Simulation summary

Crystal, Symmetry, Case, Functional, Cell volume per atom [Å³ per atom], observed
Ca2NiZnP2, P-6m2, -, DFT-PBE, 19.3, -
Fe₂ScB₂, I4/mmm, spin polarisation off, DFT-r2SCAN, 10.2, -
FeCoCsO₄, I-4, -, r2SCAN+U+rVV10, 19.4, -
ZrF4, Im-3m, -, DFT-PBE, 20.0, "ZrF4 (P42/m): volume = 12.04 Å³/atom (293 K, diffraction)"
CuLiB₂Se₄, I-4, -, DFT-r2SCAN, 17.2, -
VLi₂O₃Cl, C2/m, -, r2SCAN+rVV10, 13.6, -
InPt₂Sc₂, P4/mbm, -, DFT-PBE, 19.4, -
In₂AgNaSe₄, I-4, -, r2SCAN+rVV10, 28.8, -
CuNi₃Li₂Si₂, P-4m2, -, DFT-r2SCAN, 10.6, -
NiRbCs₂O₃, Amm2, -, DFT-r2SCAN, 23.5, -
Ta₂Hf₂Co₂O₁₁, P-1, -, DFT-PBE, 13.3, -
NpKTe₂, R-3m, -, DFT-PBE, 37.5, -